Calculations on LaCuSi (I-4m2) with PBEsol yield a DOS near EF (about ±0.2 eV) of 0.789 states/eV per atom, a Drude ħω_p (rms average over x, y and z) of 2.745 eV, an intraband plasma frequency ωp (E ∥ ab) of 2.937 eV, a free-carrier plasma energy in the c direction of 2.316 eV, a mean ρ0 × λ over crystal directions of 18.98 10⁻¹⁶ Ω m² and a ρλ perpendicular to the c-axis of 16.77 10⁻¹⁶ Ω m².

Calculations on HfZn3 (Pm-3m) with PET-OMat-S (machine-learned potential) yield an enthalpy of formation of -0.2 eV atom⁻¹.

With PBEsol, we obtain for RbPtO6Cl (P312) (+1% axial strain in the [0001] direction) an energy relative to the unstrained structure of 0.277 meV/atom and a longitudinal stress in uniaxial tension (+) or compression (−) of 0.605 GPa.

Calculations on Ta2Nb2Pt (Cm) (+3.6% strain along the [010] axis, no transverse cell relaxation) with SevenNet-l3i5 (machine-learned potential) (remark: without LO-TO splitting) yield a highest optical phonon frequency at Γ of 166 cm-1.

With PBEsol, we obtain for YSc2GaN4 (Cmmm) (-0.8% biaxial strain in the (001) plane) a calculated E_gap of 0.4 eV.

With PBEsol, we obtain for In2AlP2As (Cm) (remark: doubtful) a static relative permittivity of 14.

Calculations on La2Ag2SbP (P-6m2) with PBEsol yield a mean ρ0 × λ over crystal directions of 15.88 10⁻¹⁶ Ω m², a ρλ perpendicular to the c-axis of 15.35 10⁻¹⁶ Ω m², a c-axis resistivity scaling figure of merit (ρ0λ) of 17.05 10⁻¹⁶ Ω m², a ν_VRH of 0.296, a vL (polycrystal) of 4.175 km s⁻¹ and a shear sound speed (polycrystalline) of 2.246 km s⁻¹.

With HSE06, we obtain for Nb2NiSi2 (P4/mbm) an enthalpy of formation of -0.6 eV atom⁻¹.

With HSE06, we obtain for Li3NbSe2Te2 (Cmm2) a shear sound speed (polycrystalline) of 1.270 km s⁻¹ and a Debye temperature (elastic) of 130.2 K.

Calculations on ZrNiSi (C2/m) with SevenNet-0 (machine-learned potential) (remark: without LO-TO splitting) yield a highest optical phonon frequency at Γ of 363 cm-1.

Calculations on Mg3Hf2Zr4In3 (P-1) with vdW-DF3-opt1 (remark: doubtful: it includes the strain energy of another functional's geometry) yield an enthalpy of formation of -0.2 eV atom⁻¹.

With PBEsol, we obtain for BeCd3Te4 (P3m1) a lowest ω_opt(Γ) (< 0 if imaginary) of 23.28 cm-1.

With HSE06, we obtain for Ba2SnS3 (C2/c) a hole conductivity effective mass (directional harmonic mean) of 0.812 mₑ.

With HSE06, we obtain for Hg2Cd4SeTe5 (P3m1) a calculated E_gap of 0.4 eV.

Calculations on YHfCu4Al2 (P-6m2) with rVV10 yield a calculated E_gap of 0.0 eV.

With PET-OMat-S (machine-learned potential), we obtain for Ca2RhNi2 (Immm) (remark: without LO-TO splitting) a highest optical phonon frequency at Γ of 236 cm-1.

Calculations on Cu3Zn (P4/mmm) with r²SCAN+SOC yield a DOS near EF (about ±0.2 eV) of 0.280 states/eV per atom and a mean Fermi speed of 10.02 10⁵ m/s.

Calculations on Ni8Sn (I4/mmm) with HSE03 (remark: doubtful: it relaxed to a cell whose proportions differ from the given one's by over 8%) yield a DOS near EF (about ±0.2 eV) of 0.374 states/eV per atom, an electron spin polarization in an energy window around EF of -23.88 % and a maximum spin magnetic moment on a single atom of 0.819 μB.

Calculations on Sn2HfSiO8 (Cmmm) with PET-OMAD-S (machine-learned potential) yield an average volume per atom of 11 Å^3/atom.

With r²SCAN+D3(BJ)-ATM, we obtain for YAgSSe (Cmm2) (+0.75% uniaxial strain along [010]) (remark: without LO-TO splitting) a highest optical phonon frequency at Γ of 304 cm-1.

Calculations on Sc2TaRu3Si3 (Amm2) with mBEEF yield an enthalpy of formation of -0.8 eV atom⁻¹.

With PBEsol, we obtain for RbIrSe2 (R-3m) (remark: without LO-TO splitting) a highest optical phonon frequency at Γ of 218 cm-1.

With rVV10, we obtain for In2Te5 (C2/m) (+0.75% uniaxial strain along [010]) (remark: without LO-TO splitting) a highest optical phonon frequency at Γ of 183 cm-1.

Calculations on Zr2SnS2Se4 (P3m1) (-1.2% axial strain in the [11-20] direction) with HSE06+D3(BJ) yield an average volume per atom of 23 Å^3/atom.

Calculations on ilmenite-type NiTiO3 (+4.5% axial strain in the [1-100] direction) with r²SCAN (remark: not the ground state; without LO-TO splitting) yield a highest optical phonon frequency at Γ of 684 cm-1. Experimentally, unstrained NiTiO3 (R-3) has a highest zone-centre phonon of 705 cm⁻¹ (powder, Raman spectroscopy).

With optB86b-vdW, we obtain for MnCoPtNi (Pmmm) (+1.5% biaxial strain in the (001) plane) an average volume per atom of 12 Å^3/atom.

With PBEsol, we obtain for NaGaGeO4 (I-4) a C13 of 38.85 GPa, a C33 of 47.73 GPa, a C44 of 32.03 GPa, a ν_VRH of 0.291, a vL (polycrystal) of 4.545 km s⁻¹ and a shear sound speed (polycrystalline) of 2.466 km s⁻¹.

With HISS, we obtain for CaLa2Pt3 (P4/mmm) an average volume per atom of 24 Å^3/atom.

Calculations on Nb2O5 (C2/m) (+3% strain along the [001] axis, no transverse cell relaxation) with HSE06 yield a calculated lowest direct band-gap energy E_dir of 4.150 eV. When unstrained Nb2O5 (orthorhombic, Pbam) is measured, the band gap is 3.5 eV.

With r²SCAN, we obtain for Ta2SiGe (P2/m) a DOS near EF (about ±0.2 eV) of 0.392 states/eV per atom and a mean Fermi speed of 7.957 10⁵ m/s.

Calculations on 3R-WSe2 (-0.5% biaxial strain parallel to (0001)) with optB88-vdW yield an energy relative to the unstrained structure of 0.712 meV/atom and an average in-plane stress (σxx + σyy)/2 (tensile > 0) of -1.089 GPa.

Calculations on Nb2CuSn (P4/mmm) with SevenNet-l3i5 (machine-learned potential) yield an average volume per atom of 17 Å^3/atom.